When Ca2Er3Te6 in C2/m is calculated with r2SCAN+rVV10, the atomic volume is 31.9 A^3/atom.
When CdSn2As2 in I41/amd is calculated with r²SCAN, the atomic volume is 30.0 A^3/atom.
When CsH2PO2 in Pnma is calculated with r²SCAN, the atomic volume is 18.5 A^3/atom. In the lab, it shows a volume of 18.31 Å³/atom (298 K, diffraction).
When SrZnOTe in P63mc is calculated with r²SCAN, the atomic volume is 23.5 A^3/atom.
We ran r²SCAN on ordered Hf0.5Ti0.5N in P63/mmc and found that its atomic volume is 10.7 A^3/atom.
We ran r²SCAN on Sc2S in Pnma and found that its atomic volume is 18.8 A^3/atom.
We ran r²SCAN on Nb2N3 in Pnma and found that its atomic volume is 10.0 A^3/atom.
We ran HSE on ordered PbTe0.5S0.5 in R-3m and found that its atomic volume is 30.4 A^3/atom.
We ran r2SCAN+U on Mg3NiO4 in I4/mmm and found that its atomic volume is 9.3 A^3/atom.
We ran HSE on Y4C7 in P21/c and found that its atomic volume is 14.4 A^3/atom.
When Mg5Ag2 in Ibam is calculated with r²SCAN, the atomic volume is 20.2 A^3/atom.
When Cu3PTe2S2 in Pmn21 is calculated with r²SCAN, the atomic volume is 21.2 A^3/atom.
We ran r2SCAN+rVV10 on Li3MgGe in R3m and found that its atomic volume is 16.8 A^3/atom.
When SrIr4B4 in P42/n is calculated with r²SCAN, the atomic volume is 13.0 A^3/atom.
We ran r2SCAN+rVV10 on KBa4O5 in Immm and found that its atomic volume is 20.6 A^3/atom.
When Y10Ga3Bi3 in P-62m is calculated with r²SCAN, the atomic volume is 27.9 A^3/atom.
We ran r²SCAN on Ni2Sb3 in P63/mmc and found that its atomic volume is 19.8 A^3/atom.
When Nb4Ni3 in P6/mmm is calculated with r²SCAN, the atomic volume is 14.6 A^3/atom.
We ran r²SCAN on WMnB2 in Amm2 and found that its atomic volume is 9.6 A^3/atom.
We ran r²SCAN on CdAl4As4S in Imm2 and found that its atomic volume is 23.2 A^3/atom.
We ran r2SCAN+rVV10 on Pb3GeO5 in P21 and found that its atomic volume is 16.6 A^3/atom. In the lab, it shows a volume of 16.69 Å³/atom (diffraction).
We ran r2SCAN+rVV10 on BeGeAs2 in I-42d and found that its atomic volume is 19.6 A^3/atom.
When CaAs2O6 in P-31m is calculated with r²SCAN, the atomic volume is 11.5 A^3/atom.
When Sr2CoTeO6 in R-3 is calculated with r2SCAN+U, the atomic volume is 12.6 A^3/atom.